Computed values

Compound; Symmetry; System; Theory; net magnetization [μB/atom]; observed
B2 NiMn; Pm-3m; -1% biaxial strain in the (001) plane; DFT (PBE); 2.2; -
PtFe4; #166; on the lattice of Fe4Co; DFT (PBEsol); 2.1; -
CrHfMn2O6; #25; -; DFT (r2SCAN); 0.0; -
CuNi2Co; #65; -; DFT-LDA; 0.6; -
NiMoZr4; #216; -; DFT (PBE); 0.0; -
Cu3Co5; #187; +2.4% biaxial strain in the (0001) plane; DFT (PBE); 1.1; -
AlZn2Mn3; #123; -; DFT (r2SCAN); 1.6; -
B2 iron rhodium; #221; -4.5% biaxial strain in the (001) plane, other dimensions held; DFT (r2SCAN); 2.2; "unstrained FeRh (CsCl-type, Pm-3m): saturation moment per atom = 1.85 μB (polycrystal, 52.0 at.% Rh; high-temperature ferromagnetic phase, extrapolated to 0 K, magnetization)"
Sn2Cu2Ni3Co; #6; +2.4% biaxial strain in the (010) plane; DFT (PBE); 0.1; -
EuRh3Ge2; Imma; -; PBE+U; 1.2; -
MnGa2GeTe5; #156; -; DFT-LDA; 0.4; -
L10 FePt; P4/mmm; at 10 GPa; DFT (r2SCAN); 1.7; FePt (P4/mmm) at ambient pressure: net moment = 1.7 μB/atom
FeCo; #67; -; DFT (PBEsol); 2.1; FeCo (CuZn type, Pm-3m): saturation moment per atom = 2.35 μB (0 K, ordered state)
Cr2FeCoO6; R3; +1% biaxial strain in the (11-20) plane, other dimensions held; DFT (PBEsol); 1.1; -
Pd7Mn3Ba2O14; #12; -; DFT (r2SCAN); 0.2; -
CoSr2Se3O9; #2; -; PBE+U; 0.0; -